Computed values

Compound	Space group	System	observed	Method	Atomic volume [Å3/atom]
Ca₄HfN₄	P1̄, no. 2	biaxial ε_∥ = +1%, (100) plane	-	PET-OMat-S (machine-learned potential)	17.3
copper monoxide	P4/nmm, no. 129	-	CuO (C2/c): volume = 10.11 Å³/atom (diffraction)	DFT (LDA)	10.8
VCoSi	F4̄3m, no. 216	-	VCoSi (Pnma): volume = 12.23 Å³/atom (293 K, diffraction)	PET-OMat-S+D3(BJ) (machine-learned potential)	12.9
ErGa₃	Pm3̄m, no. 221	at a pressure of 5 GPa	ErGa3 (Pm-3m) at ambient pressure: volume = 18.67 Å³/atom (diffraction)	DFT-PBEsol	17.0
YGa₂AlO₆	Cm, no. 8	-	-	SevenNet-0 (machine-learned potential)	12.0
Cs3PtF5	P4/mbm	-	-	DFT-r2SCAN	23.0
SnSi₅	Imm2, no. 44	-	-	BLYP	24.1
high tridymite (silicon(IV) oxide)	-	biaxial ε_∥ = -0.8%, (101̄0) plane	unstrained SiO2 (P63/mmc): volume = 15.23 Å³/atom (diffraction)	DFT-PBE	17.5